Simulation summary

PBE gives WAu (space group Pm-3m) an energy of formation of 0.8 eV/atom.

PBEsol predicts that B2 TiCu (space group Pm-3m) (initially CsCl-type) has an energy of formation of 0.0 eV/atom. In the lab, TiCu (P4/nmm) shows a formation enthalpy of -22.25 kJ/mol (calorimetry).